DFT results

tetragonal CaNiCuSi$_{2}$ in #119 by SOGGA11 => formation energy from the elements -0.51 eV atom⁻¹
tetragonal ScInAl$_{2}$N$_{4}$ in #115, biaxially strained by +1.2% in the (100) plane by r2SCAN => c-axis lattice parameter 9.473 angstrom, D$_{calc}$ 4.373 g/cc, mean NN distance 1.981 angstrom, minimum first-shell distance around N 1.920 angstrom, longest center-to-vertex distance in the N coordination polyhedron 2.156 angstrom, (100) out-of-plane strain -0.739 %
rhombohedral Ag$_{5}$In in #155 by r2SCAN => atomic volume 17.9 Å³ per atom
monoclinic TaNb$_{3}$B$_{3}$C in #8 by HSE06 => theoretical band-gap energy 0.00 eV
monoclinic MgAgZn$_{4}$Al$_{6}$ in #12 by PBEsol => v$_{L}$ (polycrystal) 4.708 km s⁻¹, v$_{t}$ (polycrystal) 1.980 km s⁻¹, Debye temperature Θ$_{D}$ from the average sound velocity 264.5 K
WMnNiAl in F-43m by HSE06 => B$_{0}$ 242 GPa
tetragonal In$_{3}$N$_{2}$P in #119 by r2SCAN => density of states within about 0.2 eV of the Fermi energy 0.124 states/eV per atom
orthorhombic Si$_{7}$C in #25, [100] axis strained uniaxially by -1.6% by HSE03 => strain energy E$_{s}$ 2.629 meV per atom, axial stress under uniaxial loading (tensile positive) -2.971 GPa
rhombohedral SnGeSeTe in #160 by BEEF-vdW => formation energy from the elements -0.27 eV atom⁻¹
rhombohedral LaAuO$_{2}$ in #166 by r2SCAN => theoretical band-gap energy 2.88 eV
ZnTe in P6422, +2.25% uniaxial strain along [0001], other dimensions held by WC => lowest ω$_{opt}$(Γ) (< 0 if imaginary) 45.13 cm⁻¹
CdI2-type SnSe$_{2}$, [1$\bar{1}$00] axis strained uniaxially by +0.75% by HSE12 => theoretical lowest direct bandgap 2.114 eV [measured: unstrained SnSe2 (CdI2 type, P-3m1): smallest direct gap 1.62 eV (single crystal, 300 K, forbidden direct transitions, optical absorption edge)]
trigonal Re$_{3}$Se$_{4}$Te$_{2}$ in #164 by HSE06 => density of states within about 0.2 eV of the Fermi energy 0.470 states/eV per atom
orthorhombic Cr$_{2}$InGaO$_{8}$ in #44 by SevenNet-l3i5 (machine-learned potential) => atomic volume 10.9 Å³ per atom
tetragonal ZnTl$_{2}$SiSe$_{4}$ in #121 by r2SCAN => atomic volume 26.3 Å³ per atom
monoclinic In$_{2}$GaAlAs$_{4}$ in #8, in the unit cell of In$_{2}$GaAlSb$_{4}$ by PBEsol (remark: without LO-TO splitting) => highest optical phonon frequency at Γ 260 cm⁻¹
HfTi4S3Se7 in P3m1, on the lattice of HfSn4S3Se7 by rVV10 (remark: without LO-TO splitting) => highest optical phonon frequency at Γ 266 cm⁻¹
Pb4S2SeTe in I-4m2, at 1.5 GPa by HSE06 => theoretical band-gap energy 0.44 eV
chalcopyrite-type CuPN$_{2}$, [001] axis strained uniaxially by -1.2% by PET-OMat-S+D3(BJ) (machine-learned potential) => strain energy E$_{s}$ 0.787 meV per atom, axial stress under uniaxial loading (tensile positive) -2.209 GPa
RbSnScF6 in P1 by PBEsol => D$_{calc}$ 3.817 g/cc, mean NN distance 2.106 angstrom, b-axis lattice constant 5.899 angstrom, c-axis lattice parameter 5.912 angstrom, average nearest-neighbor distance at the 6-coordinate Sc site 2.025 angstrom
rhombohedral CsPbCl$_{3}$ in #167, in the unit cell of CsPbBr$_{3}$ by DD-RSH-CAM => theoretical band-gap energy 4.36 eV
triclinic BeZnPb$_{2}$Sb$_{3}$P in #1 by optB86b-vdW => density of states within about 0.2 eV of the Fermi energy 0.140 states/eV per atom
rhombohedral HfZr$_{3}$Cl$_{8}$ in #160 by r²SCAN+rVV10 => reciprocal of the direction-averaged inverse hole effective mass 0.628 m0
monoclinic La$_{2}$TlO$_{4}$F in #12 by r2SCAN (remark: without LO-TO splitting) => highest optical phonon frequency at Γ 484 cm⁻¹
orthorhombic InB$_{4}$As$_{5}$ in #44 by PET-MAD-S 1.6 (machine-learned potential) => B$_{0}$ 110 GPa
monoclinic SiO$_{2}$ in #5, [100] axis strained uniaxially by +0.75% by r2SCAN => a-axis lattice constant 7.659 angstrom, b-axis lattice constant 11.92 angstrom, c-axis lattice parameter 4.911 angstrom, D$_{calc}$ 1.950 g/cc, mean NN distance 1.613 angstrom, minimum first-shell distance around O 1.603 angstrom [measured: unstrained SiO2 (amorphous, fused quartz): density 2200 kg/m³ (298 K)]
trigonal LiTlGeF$_{6}$ in #149 by r²SCAN+SOC => reciprocal of the direction-averaged inverse hole effective mass 1.282 m0
cubic CaLaRh$_{2}$ in #225 by SevenNet-0 (machine-learned potential) => lowest ω$_{opt}$(Γ) (< 0 if imaginary) 62.47 cm⁻¹
CdBiP in I212121 by PBEsol => density of states within about 0.2 eV of the Fermi energy 0.039 states/eV per atom
tetragonal Al$_{2}$SSe$_{2}$ in #109 by PBEsol+D3 (remark: doubtful: it includes the strain energy of another functional's geometry) => formation energy from the elements -0.85 eV atom⁻¹
Au2CdSiTe4 in I-42m by PET-OMAD-S (machine-learned potential) => C44 22.00 GPa, largest normal-mode wavenumber at the simulation cell's Brillouin-zone center 326.8 cm⁻¹, isotropic Poisson ratio (VRH) 0.367, v$_{L}$ (polycrystal) 3.260 km s⁻¹, v$_{t}$ (polycrystal) 1.494 km s⁻¹, Debye temperature Θ$_{D}$ from the average sound velocity 160.7 K
hexagonal SrO in #186 by r2SCAN (remark: without LO-TO splitting) => highest optical phonon frequency at Γ 450 cm⁻¹ [measured: SrO (Fm-3m): highest zone-centre phonon 224.2 cm⁻¹ (TO mode)]